Calculations on TiGeO4 (space group #216) with rSCAN yield a V/N of 22.7 Å³/atom.
Calculations on LaAs (space group #194) (wurtzite starting geometry) with MACE-MPA-0 (machine-learned potential) yield a V/N of 35.4 Å³/atom. Experimentally, LaAs (Fm-3m) has a volume of 28.72 Å³/atom (diffraction).